{"compound": "MgPtO3", "space_group": "P21/c", "method": "DFT (r2SCAN)", "phononic thermal conductivity κ_ph parallel to the crystallographic a axis at 300 K from the BTE at the r2SCAN level [W/(m K)]": 19.84, "κ_L along b at 300 K (r2SCAN, phonon BTE) [W/(m K)]": 15.18, "c-axis lattice thermal conductivity at 300 K from the Boltzmann transport equation with r2SCAN [W/(m K)]": 13.11, "phonon mean free path at 50% cumulative lattice thermal conductivity at 300 K (BTE, r2SCAN) [nm]": 83.7, "mean κ_lat at 300 K with no phonon–isotope scattering (r2SCAN phonon BTE) [W/(m K)]": 16.18, "r2SCAN BTE 4ph share of heat-carrying phonon scattering at T = 300 K [%]": 3.4}
{"compound": "vanadium sulfide VS3", "space_group": "P2_1/m, No. 11", "method": "r²SCAN+rVV10", "remark": "without scattering by spins", "phononic thermal conductivity κ_ph parallel to the crystallographic a axis at 300 K from the BTE at the r2SCAN level [W/(m K)]": 9.37, "κ_L along b at 300 K (r2SCAN, phonon BTE) [W/(m K)]": 13.49, "c-axis lattice thermal conductivity at 300 K from the Boltzmann transport equation with r2SCAN [W/(m K)]": 1.38, "mean κ_lat at 300 K with no phonon–isotope scattering (r2SCAN phonon BTE) [W/(m K)]": 8.09, "r2SCAN Boltzmann-transport lattice thermal conductivity κ_l along the best-conducting direction at 300 K [W/(m K)]": 13.49}
{"compound": "HgTe6", "space_group": "C2", "method": "r²SCAN+rVV10", "phononic thermal conductivity κ_ph parallel to the crystallographic a axis at 300 K from the BTE at the r2SCAN level [W/(m K)]": 0.55, "κ_L along b at 300 K (r2SCAN, phonon BTE) [W/(m K)]": 0.57, "c-axis lattice thermal conductivity at 300 K from the Boltzmann transport equation with r2SCAN [W/(m K)]": 0.69, "phonon mean free path at 50% cumulative lattice thermal conductivity at 300 K (BTE, r2SCAN) [nm]": 23.0, "mean κ_lat at 300 K with no phonon–isotope scattering (r2SCAN phonon BTE) [W/(m K)]": 0.60, "r2SCAN BTE 4ph share of heat-carrying phonon scattering at T = 300 K [%]": 18.8}
{"compound": "Al4Rh2O9", "space_group": "P63/mcm", "method": "DFT (r2SCAN)", "phononic thermal conductivity κ_ph parallel to the crystallographic a axis at 300 K from the BTE at the r2SCAN level [W/(m K)]": 35.04, "κ_L along b at 300 K (r2SCAN, phonon BTE) [W/(m K)]": 35.04, "c-axis lattice thermal conductivity at 300 K from the Boltzmann transport equation with r2SCAN [W/(m K)]": 23.90, "phonon mean free path at 50% cumulative lattice thermal conductivity at 300 K (BTE, r2SCAN) [nm]": 89.5, "mean κ_lat at 300 K with no phonon–isotope scattering (r2SCAN phonon BTE) [W/(m K)]": 31.70, "r2SCAN BTE 4ph share of heat-carrying phonon scattering at T = 300 K [%]": 1.9}
{"compound": "zirconium tin oxide ZrSn2O6", "space_group": "Pbcn, No. 60", "method": "DFT (r2SCAN)", "phononic thermal conductivity κ_ph parallel to the crystallographic a axis at 300 K from the BTE at the r2SCAN level [W/(m K)]": 11.82, "κ_L along b at 300 K (r2SCAN, phonon BTE) [W/(m K)]": 11.02, "c-axis lattice thermal conductivity at 300 K from the Boltzmann transport equation with r2SCAN [W/(m K)]": 13.69, "phonon mean free path at 50% cumulative lattice thermal conductivity at 300 K (BTE, r2SCAN) [nm]": 69.4, "mean κ_lat at 300 K with no phonon–isotope scattering (r2SCAN phonon BTE) [W/(m K)]": 12.49, "r2SCAN BTE 4ph share of heat-carrying phonon scattering at T = 300 K [%]": 2.0}
{"compound": "chalcopyrite CdSnP2", "space_group": "I-42d, No. 122", "method": "r²SCAN+rVV10", "phononic thermal conductivity κ_ph parallel to the crystallographic a axis at 300 K from the BTE at the r2SCAN level [W/(m K)]": 16.57, "κ_L along b at 300 K (r2SCAN, phonon BTE) [W/(m K)]": 16.57, "c-axis lattice thermal conductivity at 300 K from the Boltzmann transport equation with r2SCAN [W/(m K)]": 16.92, "phonon mean free path at 50% cumulative lattice thermal conductivity at 300 K (BTE, r2SCAN) [nm]": 312.0, "mean κ_lat at 300 K with no phonon–isotope scattering (r2SCAN phonon BTE) [W/(m K)]": 17.44, "r2SCAN BTE 4ph share of heat-carrying phonon scattering at T = 300 K [%]": 19.0, "experiment": "thermal conductivity = 14 W/(m K) (chalcopyrite, 300 K)"}
{"compound": "CuGa3As2Te2", "space_group": "P-4m2, No. 115", "method": "r²SCAN+rVV10", "phononic thermal conductivity κ_ph parallel to the crystallographic a axis at 300 K from the BTE at the r2SCAN level [W/(m K)]": 15.66, "κ_L along b at 300 K (r2SCAN, phonon BTE) [W/(m K)]": 15.66, "c-axis lattice thermal conductivity at 300 K from the Boltzmann transport equation with r2SCAN [W/(m K)]": 9.88, "phonon mean free path at 50% cumulative lattice thermal conductivity at 300 K (BTE, r2SCAN) [nm]": 95.5, "mean κ_lat at 300 K with no phonon–isotope scattering (r2SCAN phonon BTE) [W/(m K)]": 14.10, "r2SCAN BTE 4ph share of heat-carrying phonon scattering at T = 300 K [%]": 12.3}
{"compound": "silver aluminum oxide AgAlO2", "space_group": "P6_3/mmc, No. 194", "method": "DFT (r2SCAN)", "phononic thermal conductivity κ_ph parallel to the crystallographic a axis at 300 K from the BTE at the r2SCAN level [W/(m K)]": 44.63, "κ_L along b at 300 K (r2SCAN, phonon BTE) [W/(m K)]": 44.63, "c-axis lattice thermal conductivity at 300 K from the Boltzmann transport equation with r2SCAN [W/(m K)]": 39.37, "phonon mean free path at 50% cumulative lattice thermal conductivity at 300 K (BTE, r2SCAN) [nm]": 43.2, "mean κ_lat at 300 K with no phonon–isotope scattering (r2SCAN phonon BTE) [W/(m K)]": 43.50, "r2SCAN BTE 4ph share of heat-carrying phonon scattering at T = 300 K [%]": 12.0}
{"compound": "ScSbO4", "space_group": "Pnc2", "method": "DFT (r2SCAN)", "phononic thermal conductivity κ_ph parallel to the crystallographic a axis at 300 K from the BTE at the r2SCAN level [W/(m K)]": 16.90, "κ_L along b at 300 K (r2SCAN, phonon BTE) [W/(m K)]": 19.22, "c-axis lattice thermal conductivity at 300 K from the Boltzmann transport equation with r2SCAN [W/(m K)]": 18.09, "phonon mean free path at 50% cumulative lattice thermal conductivity at 300 K (BTE, r2SCAN) [nm]": 70.1, "mean κ_lat at 300 K with no phonon–isotope scattering (r2SCAN phonon BTE) [W/(m K)]": 18.15, "r2SCAN BTE 4ph share of heat-carrying phonon scattering at T = 300 K [%]": 2.0}
{"compound": "silver arsenide AgAs2", "space_group": "Pca2_1, No. 29", "method": "DFT (r2SCAN)", "phononic thermal conductivity κ_ph parallel to the crystallographic a axis at 300 K from the BTE at the r2SCAN level [W/(m K)]": 0.83, "κ_L along b at 300 K (r2SCAN, phonon BTE) [W/(m K)]": 0.83, "c-axis lattice thermal conductivity at 300 K from the Boltzmann transport equation with r2SCAN [W/(m K)]": 0.47, "phonon mean free path at 50% cumulative lattice thermal conductivity at 300 K (BTE, r2SCAN) [nm]": 24.2, "mean κ_lat at 300 K with no phonon–isotope scattering (r2SCAN phonon BTE) [W/(m K)]": 0.71, "r2SCAN BTE 4ph share of heat-carrying phonon scattering at T = 300 K [%]": 18.0}
{"compound": "LiIn3GaP3TeS", "space_group": "C2", "method": "r²SCAN+rVV10", "phononic thermal conductivity κ_ph parallel to the crystallographic a axis at 300 K from the BTE at the r2SCAN level [W/(m K)]": 10.84, "κ_L along b at 300 K (r2SCAN, phonon BTE) [W/(m K)]": 2.53, "c-axis lattice thermal conductivity at 300 K from the Boltzmann transport equation with r2SCAN [W/(m K)]": 11.16, "phonon mean free path at 50% cumulative lattice thermal conductivity at 300 K (BTE, r2SCAN) [nm]": 88.8, "mean κ_lat at 300 K with no phonon–isotope scattering (r2SCAN phonon BTE) [W/(m K)]": 8.34, "r2SCAN BTE 4ph share of heat-carrying phonon scattering at T = 300 K [%]": 20.8}
{"compound": "LiAlW2Si3N8", "space_group": "P6_3/mmc, No. 194", "method": "DFT (r2SCAN)", "phononic thermal conductivity κ_ph parallel to the crystallographic a axis at 300 K from the BTE at the r2SCAN level [W/(m K)]": 97.76, "κ_L along b at 300 K (r2SCAN, phonon BTE) [W/(m K)]": 97.76, "c-axis lattice thermal conductivity at 300 K from the Boltzmann transport equation with r2SCAN [W/(m K)]": 5.85, "phonon mean free path at 50% cumulative lattice thermal conductivity at 300 K (BTE, r2SCAN) [nm]": 246.3, "mean κ_lat at 300 K with no phonon–isotope scattering (r2SCAN phonon BTE) [W/(m K)]": 72.64, "r2SCAN BTE 4ph share of heat-carrying phonon scattering at T = 300 K [%]": 3.7}
{"compound": "Cu2CdGeTeSe3", "space_group": "Cm, No. 8", "method": "r²SCAN+rVV10", "phononic thermal conductivity κ_ph parallel to the crystallographic a axis at 300 K from the BTE at the r2SCAN level [W/(m K)]": 3.87, "κ_L along b at 300 K (r2SCAN, phonon BTE) [W/(m K)]": 4.03, "c-axis lattice thermal conductivity at 300 K from the Boltzmann transport equation with r2SCAN [W/(m K)]": 3.55, "phonon mean free path at 50% cumulative lattice thermal conductivity at 300 K (BTE, r2SCAN) [nm]": 122.3, "mean κ_lat at 300 K with no phonon–isotope scattering (r2SCAN phonon BTE) [W/(m K)]": 3.77, "r2SCAN BTE 4ph share of heat-carrying phonon scattering at T = 300 K [%]": 15.2}
{"compound": "Ge3TeSe2", "space_group": "P3m1", "method": "r²SCAN+rVV10", "phononic thermal conductivity κ_ph parallel to the crystallographic a axis at 300 K from the BTE at the r2SCAN level [W/(m K)]": 2.55, "κ_L along b at 300 K (r2SCAN, phonon BTE) [W/(m K)]": 2.55, "c-axis lattice thermal conductivity at 300 K from the Boltzmann transport equation with r2SCAN [W/(m K)]": 1.23, "phonon mean free path at 50% cumulative lattice thermal conductivity at 300 K (BTE, r2SCAN) [nm]": 7.8, "mean κ_lat at 300 K with no phonon–isotope scattering (r2SCAN phonon BTE) [W/(m K)]": 2.14, "r2SCAN BTE 4ph share of heat-carrying phonon scattering at T = 300 K [%]": 10.4}
{"compound": "GaP3N6", "space_group": "I-42d", "method": "DFT (r2SCAN)", "phononic thermal conductivity κ_ph parallel to the crystallographic a axis at 300 K from the BTE at the r2SCAN level [W/(m K)]": 38.81, "κ_L along b at 300 K (r2SCAN, phonon BTE) [W/(m K)]": 38.81, "c-axis lattice thermal conductivity at 300 K from the Boltzmann transport equation with r2SCAN [W/(m K)]": 34.72, "phonon mean free path at 50% cumulative lattice thermal conductivity at 300 K (BTE, r2SCAN) [nm]": 215.7, "mean κ_lat at 300 K with no phonon–isotope scattering (r2SCAN phonon BTE) [W/(m K)]": 38.23, "r2SCAN BTE 4ph share of heat-carrying phonon scattering at T = 300 K [%]": 2.4}
{"compound": "dysprosium gallium oxide Dy3GaO6", "space_group": "Cmc2_1, No. 36", "method": "DFT (r2SCAN)", "phononic thermal conductivity κ_ph parallel to the crystallographic a axis at 300 K from the BTE at the r2SCAN level [W/(m K)]": 5.65, "κ_L along b at 300 K (r2SCAN, phonon BTE) [W/(m K)]": 4.91, "c-axis lattice thermal conductivity at 300 K from the Boltzmann transport equation with r2SCAN [W/(m K)]": 7.29, "phonon mean free path at 50% cumulative lattice thermal conductivity at 300 K (BTE, r2SCAN) [nm]": 72.6, "mean κ_lat at 300 K with no phonon–isotope scattering (r2SCAN phonon BTE) [W/(m K)]": 5.97, "r2SCAN BTE 4ph share of heat-carrying phonon scattering at T = 300 K [%]": 5.0}
{"compound": "NbCoSn half-Heusler", "method": "DFT (r2SCAN)", "phononic thermal conductivity κ_ph parallel to the crystallographic a axis at 300 K from the BTE at the r2SCAN level [W/(m K)]": 22.62, "κ_L along b at 300 K (r2SCAN, phonon BTE) [W/(m K)]": 22.62, "c-axis lattice thermal conductivity at 300 K from the Boltzmann transport equation with r2SCAN [W/(m K)]": 22.62, "phonon mean free path at 50% cumulative lattice thermal conductivity at 300 K (BTE, r2SCAN) [nm]": 56.6, "mean κ_lat at 300 K with no phonon–isotope scattering (r2SCAN phonon BTE) [W/(m K)]": 23.33, "r2SCAN BTE 4ph share of heat-carrying phonon scattering at T = 300 K [%]": 3.1, "experiment": "thermal conductivity = 10.8 W/(m K) (polycrystal, 95% dense, 295 K, less the electrons' part, laser flash), thermal conductivity = 9.8 W/(m K) (polycrystal, 323 K, less the electrons' part, laser flash)"}
{"compound": "wolframite-type ScNbO4", "space_group": "P2/c", "method": "DFT (r2SCAN)", "phononic thermal conductivity κ_ph parallel to the crystallographic a axis at 300 K from the BTE at the r2SCAN level [W/(m K)]": 8.79, "κ_L along b at 300 K (r2SCAN, phonon BTE) [W/(m K)]": 5.70, "c-axis lattice thermal conductivity at 300 K from the Boltzmann transport equation with r2SCAN [W/(m K)]": 10.46, "phonon mean free path at 50% cumulative lattice thermal conductivity at 300 K (BTE, r2SCAN) [nm]": 22.8, "mean κ_lat at 300 K with no phonon–isotope scattering (r2SCAN phonon BTE) [W/(m K)]": 8.32, "r2SCAN BTE 4ph share of heat-carrying phonon scattering at T = 300 K [%]": 3.7}
{"compound": "barium yttrium oxide Ba2Y2O5", "space_group": "C2/m, No. 12", "method": "DFT (r2SCAN)", "phononic thermal conductivity κ_ph parallel to the crystallographic a axis at 300 K from the BTE at the r2SCAN level [W/(m K)]": 4.83, "κ_L along b at 300 K (r2SCAN, phonon BTE) [W/(m K)]": 5.05, "c-axis lattice thermal conductivity at 300 K from the Boltzmann transport equation with r2SCAN [W/(m K)]": 3.59, "phonon mean free path at 50% cumulative lattice thermal conductivity at 300 K (BTE, r2SCAN) [nm]": 40.2, "mean κ_lat at 300 K with no phonon–isotope scattering (r2SCAN phonon BTE) [W/(m K)]": 4.67, "r2SCAN BTE 4ph share of heat-carrying phonon scattering at T = 300 K [%]": 5.8}
{"compound": "rubidium thallium aluminum oxide RbTlAl2O4", "space_group": "Pmn2_1, No. 31", "method": "DFT (r2SCAN)", "phononic thermal conductivity κ_ph parallel to the crystallographic a axis at 300 K from the BTE at the r2SCAN level [W/(m K)]": 2.68, "κ_L along b at 300 K (r2SCAN, phonon BTE) [W/(m K)]": 1.87, "c-axis lattice thermal conductivity at 300 K from the Boltzmann transport equation with r2SCAN [W/(m K)]": 1.73, "phonon mean free path at 50% cumulative lattice thermal conductivity at 300 K (BTE, r2SCAN) [nm]": 1.7, "mean κ_lat at 300 K with no phonon–isotope scattering (r2SCAN phonon BTE) [W/(m K)]": 2.10, "r2SCAN BTE 4ph share of heat-carrying phonon scattering at T = 300 K [%]": 19.8}
{"compound": "marcasite-type FeSe2", "space_group": "Pnnm", "method": "DFT (r2SCAN)", "phononic thermal conductivity κ_ph parallel to the crystallographic a axis at 300 K from the BTE at the r2SCAN level [W/(m K)]": 27.83, "κ_L along b at 300 K (r2SCAN, phonon BTE) [W/(m K)]": 25.30, "c-axis lattice thermal conductivity at 300 K from the Boltzmann transport equation with r2SCAN [W/(m K)]": 29.49, "phonon mean free path at 50% cumulative lattice thermal conductivity at 300 K (BTE, r2SCAN) [nm]": 48.5, "mean κ_lat at 300 K with no phonon–isotope scattering (r2SCAN phonon BTE) [W/(m K)]": 33.41, "r2SCAN BTE 4ph share of heat-carrying phonon scattering at T = 300 K [%]": 4.6, "experiment": "thermal conductivity = 7.96 W/(m K) (polycrystal, 99.7% dense, 300 K, less the electrons' part, laser flash)"}
{"compound": "Ag2In2Te3S", "space_group": "C2, No. 5", "method": "r²SCAN+rVV10", "phononic thermal conductivity κ_ph parallel to the crystallographic a axis at 300 K from the BTE at the r2SCAN level [W/(m K)]": 0.90, "κ_L along b at 300 K (r2SCAN, phonon BTE) [W/(m K)]": 0.90, "c-axis lattice thermal conductivity at 300 K from the Boltzmann transport equation with r2SCAN [W/(m K)]": 0.83, "phonon mean free path at 50% cumulative lattice thermal conductivity at 300 K (BTE, r2SCAN) [nm]": 34.9, "mean κ_lat at 300 K with no phonon–isotope scattering (r2SCAN phonon BTE) [W/(m K)]": 0.85, "r2SCAN BTE 4ph share of heat-carrying phonon scattering at T = 300 K [%]": 28.4}
{"compound": "gallium aluminum nitride Ga3AlN4", "space_group": "Cm, No. 8", "method": "DFT (r2SCAN)", "phononic thermal conductivity κ_ph parallel to the crystallographic a axis at 300 K from the BTE at the r2SCAN level [W/(m K)]": 124.15, "κ_L along b at 300 K (r2SCAN, phonon BTE) [W/(m K)]": 158.70, "c-axis lattice thermal conductivity at 300 K from the Boltzmann transport equation with r2SCAN [W/(m K)]": 139.23, "phonon mean free path at 50% cumulative lattice thermal conductivity at 300 K (BTE, r2SCAN) [nm]": 655.2, "mean κ_lat at 300 K with no phonon–isotope scattering (r2SCAN phonon BTE) [W/(m K)]": 150.40, "r2SCAN BTE 4ph share of heat-carrying phonon scattering at T = 300 K [%]": 2.9}
{"compound": "Au7InGa3Rh3O14", "space_group": "R3", "method": "DFT (r2SCAN)", "phononic thermal conductivity κ_ph parallel to the crystallographic a axis at 300 K from the BTE at the r2SCAN level [W/(m K)]": 12.20, "κ_L along b at 300 K (r2SCAN, phonon BTE) [W/(m K)]": 12.20, "c-axis lattice thermal conductivity at 300 K from the Boltzmann transport equation with r2SCAN [W/(m K)]": 19.77, "phonon mean free path at 50% cumulative lattice thermal conductivity at 300 K (BTE, r2SCAN) [nm]": 135.6, "mean κ_lat at 300 K with no phonon–isotope scattering (r2SCAN phonon BTE) [W/(m K)]": 14.75, "r2SCAN BTE 4ph share of heat-carrying phonon scattering at T = 300 K [%]": 16.5}